| compound | space group | system | method | remark | result | experiment |
|---|---|---|---|---|---|---|
| tetragonal LaOTiY2 | P4/mmm, No. 123 | - | PBEsol+DMFT | - | computed bandgap 0.00 eV | - |
| orthorhombic Al4InP3Se3 | Pmm2, No. 25 | at the lattice parameters of Al4GaP3Se3 | RS-DDH | - | computed bandgap 1.97 eV | - |
| rhombohedral BaBi2O4 | R-3m, No. 166 | - | HSE06+D3 | - | computed minimum direct band gap 3.761 eV | - |
| TiTa3 | Cmcm | - | HSE06 | doubtful: it includes the strain energy of another functional's geometry | ΔH_f 0.07 eV atom⁻¹ | - |
| orthorhombic AlAsGa3P3 | Amm2, No. 38 | - | DSH | - | computed minimum direct band gap 2.246 eV | - |
| monoclinic ClPo | C2/m, No. 12 | (001) biaxial strain, ε = +1.5% | r²SCAN+D3(BJ) | - | distance from Po to its farthest first-shell neighbor 3.684 Å; lattice strain perpendicular to the (001) planes -0.859 % | - |
| L12 Ir3Ta | Pm-3m, No. 221 | P = 8 GPa | rMS-RPBEl | - | electronic DOS in a window of about ±0.2 eV centered on the Fermi energy 0.330 states/eV per atom; avg. Fermi velocity v_F 6.499 10⁵ m/s | - |
| MoP2 | C2/m | - | r²SCAN | - | computed bandgap 0.00 eV | MoP2 (orthorhombic Cmc21): band gap 0 eV (metallic, no gap) |
| thortveitite-type In2O7Si2 | - | uniaxial [001] strain of +2%, laterally clamped | PBEsol | - | E(ε) − E(0) 3.399 meV per atom; σ_uniaxial (tensile > 0) 4.493 GPa | - |
| orthorhombic AgCoIrNi | Pmm2, No. 25 | [010] axis strained uniaxially by +0.5% | PBEsol | - | computed bandgap 0.00 eV | - |
| hexagonal In2RbSe4Tl | P-6m2, No. 187 | (10-10) biaxial strain, ε = -1% | SCAN+rVV10 | - | computed minimum direct band gap 1.386 eV | - |
| tetragonal InMnSn | P4/nmm, No. 129 | - | PBEsol | - | cell volume per atom 20.1 A^3/atom | - |